DFT results

1. Hf5Ir (C2/m, No. 12): PBEsol cell volume per atom 20 Å³ per atom
2. Hf3TiTa4Si4 (Amm2), -3% uniaxial strain along [010]: r²SCAN cell volume per atom 17 Å³ per atom
3. Ca3V2O8 (C2/m, No. 12), under uniaxial strain of -0.75% in the [010] direction: PET-OMat-S (machine-learned potential) cell volume per atom 14 Å³ per atom
4. Ag3AsO3 (R3c): LDA cell volume per atom 13 Å³ per atom
5. Cu4ZnHgSn2Se6Te2 (Cm, No. 8): PET-OMAD-S (machine-learned potential) cell volume per atom 25 Å³ per atom
6. Hf3PtS2Se6 (P2/m, No. 10), under uniaxial strain of +0.5% in the [010] direction: HSE06+D3 cell volume per atom 24 Å³ per atom
7. Pb2Mg3S4Se (R3m, No. 160): PBEsol cell volume per atom 27 Å³ per atom
8. MgPt5Al2 (I4/mmm, No. 139): EAM (force field) (remark: doubtful: it relaxed to a cell whose proportions differ from the given one's by over 8%) cell volume per atom 15 Å³ per atom
9. MnFeRhGe (F-43m), -0.8% biaxial strain in the (111) plane: PET-OMat-S (machine-learned potential) cell volume per atom 13 Å³ per atom
10. Sc2Pd11AuIn2 (I4/mmm, No. 139): PBEsol cell volume per atom 16 Å³ per atom
11. B20 FeSi: HSE06 cell volume per atom 11 Å³ per atom
12. Rh2CoAl2 (I4/mmm, No. 139): PET-OMat-S (machine-learned potential) cell volume per atom 14 Å³ per atom
13. V2NbGe2 (P4/mbm, No. 127): PBEsol cell volume per atom 15 Å³ per atom
14. Pd (Fm-3m): EAM (force field) cell volume per atom 15 Å³ per atom; vs experiment: volume = 14.75 Å³/atom (diffraction)
15. Sc5BSn3 (P6_3/mcm, No. 193): r²SCAN cell volume per atom 21 Å³ per atom
16. BaBiO3 (Pm-3m), at 3 GPa: PBEsol cell volume per atom 16 Å³ per atom; vs experiment: BaBiO3 (C2/m) at ambient pressure: volume = 16.51 Å³/atom (diffraction)
17. Pt2Cu3 (R-3m): r²SCAN cell volume per atom 13 Å³ per atom
18. monoclinic DyNbO4: PET-OMat-S (machine-learned potential) cell volume per atom 13 Å³ per atom
19. Mg2BeZn2Te5 (I-4m2, No. 119): PBEsol cell volume per atom 29 Å³ per atom
20. C20H16Br2 (P-1, No. 2), at 3 GPa: rVV10 cell volume per atom 9 Å³ per atom; vs experiment: C20H16Br2 (P-1) at ambient pressure: volume = 10.60 Å³/atom (133 K, diffraction)
21. Ca2AuGe2 (C2/m): PBEsol cell volume per atom 22 Å³ per atom
22. Ga3BP4 (I-42m): PBEsol cell volume per atom 18 Å³ per atom
23. Al4As3Sb (P-4m2): WC cell volume per atom 24 Å³ per atom
24. In3Ga3AsP5 (Pm, No. 6): GFN1-xTB (tight binding) cell volume per atom 26 Å³ per atom
25. C9H6CrO3 (P2_1/m, No. 11), at 1 GPa: LDA cell volume per atom 9 Å³ per atom; vs experiment: C9H6CrO3 (P21/m) at ambient pressure: volume = 11.10 Å³/atom (100 K, diffraction)
26. Ga2Al3NSb4 (R3m, No. 160): PBEsol cell volume per atom 25 Å³ per atom
27. Al3Ga3P2As4 (P3m1): GFN1-xTB (tight binding) cell volume per atom 23 Å³ per atom
28. VPd3 (P63/mmc): HISS (remark: doubtful) cell volume per atom 15 Å³ per atom; vs experiment: VPd3 (I4/mmm): volume = 14.34 Å³/atom (diffraction)
29. ZrO2 (Pca2_1, No. 29): PBEsol cell volume per atom 11 Å³ per atom; vs experiment: volume = 11.28 Å³/atom (diffraction)
30. CsLiIrCl6 (P312, No. 149): MACE-MPA-0 (machine-learned potential) cell volume per atom 32 Å³ per atom
31. Pd2PSb2Cl (P2_1, No. 4): r²SCAN cell volume per atom 21 Å³ per atom
32. ZnGaSnSb3 (Imm2, No. 44): BEEF-vdW cell volume per atom 33 Å³ per atom